Simulation summary

N5V4 (I4/m, No. 87)
functional: AM05
density of states within about 0.4 eV of the Fermi energy: 0.561 states/eV per atom

Pt2B (P63/mmc), Cl substituting for B, 1 in 8
functional: MS-PBEl
density of states within about 0.4 eV of the Fermi energy: 0.451 states/eV per atom

Cr2As (P4/nmm)
functional: r2SCAN meta-GGA
remark: doubtful
density of states within about 0.4 eV of the Fermi energy: 0.614 states/eV per atom
spin polarisation near the Fermi level: 3.80 %
largest single-site spin moment (m_max): 3.315 Bohr magnetons
experimental value: ordered moment 0.4 μB (for Cr, neutron diffraction)

Al4MoNi2Ti (Pmm2, No. 25), neutral antisite Mo on the Ti sublattice (Mo(Ti)), supercell size: 32 atoms
functional: r2SCAN meta-GGA
density of states within about 0.4 eV of the Fermi energy: 0.566 states/eV per atom

Cu3Mn3Se8 (R-3m, No. 166)
functional: r2SCAN+rVV10
density of states within about 0.4 eV of the Fermi energy: 0.495 states/eV per atom
spin polarisation near the Fermi level: 39.27 %
largest single-site spin moment (m_max): 3.662 Bohr magnetons

Cl6Ta2Zn (C2/m, No. 12)
functional: vdW-DF2
remark: doubtful: the average over energy may be far from the value at the Fermi level itself, and can even change the other way
density of states within about 0.4 eV of the Fermi energy: 0.287 states/eV per atom

Ba9In4 (P-1, No. 2), neutral Ba-site vacancy (V(Ba)) (3-fold site), supercell size: 26 atoms
functional: r2SCAN+SOC
density of states within about 0.4 eV of the Fermi energy: 1.107 states/eV per atom

Al2AsP (C2/m, No. 12), substitutional Si impurity at the P site (Si(P)), 1-in-12 replacement
functional: HSE06 hybrid DFT
density of states within about 0.4 eV of the Fermi energy: 0.182 states/eV per atom